First-principles data

Q: What does r²SCAN+D4 give for GeBr2 (P-3m1)?
A: The calculated band gap is 2.5 eV.

Q: What does hybrid DFT (HSE06) give for LiCrSe2 (R-3m)?
A: The calculated band gap is 1.6 eV.

Task: estimate the hybrid DFT (HSE06) result for orthorhombic KSr3SnSb (Pmc2_1).
Answer: calculated band gap 0.4 eV

Q: What does DFT (r2SCAN) give for cubic BaLaSbSe (F-43m)?
A: The calculated band gap is 0.6 eV.

Task: estimate the DFT (r2SCAN) result for TlSCN (R3m).
Answer: calculated band gap 2.9 eV

Task: estimate the hybrid DFT (HSE06) result for monoclinic Si2N2ICl (Pc).
Answer: calculated band gap 5.0 eV

Q: What does r²SCAN+rVV10 give for CsCuZnS2 (I-4m2)?
A: The calculated band gap is 1.8 eV.

Q: What does hybrid DFT (HSE06) give for monoclinic BiSeI (C2/m)?
A: The calculated band gap is 1.9 eV.
Measurements on BiSeI (Pnma) find a band gap of 1.29 eV (powder, diffuse reflectance).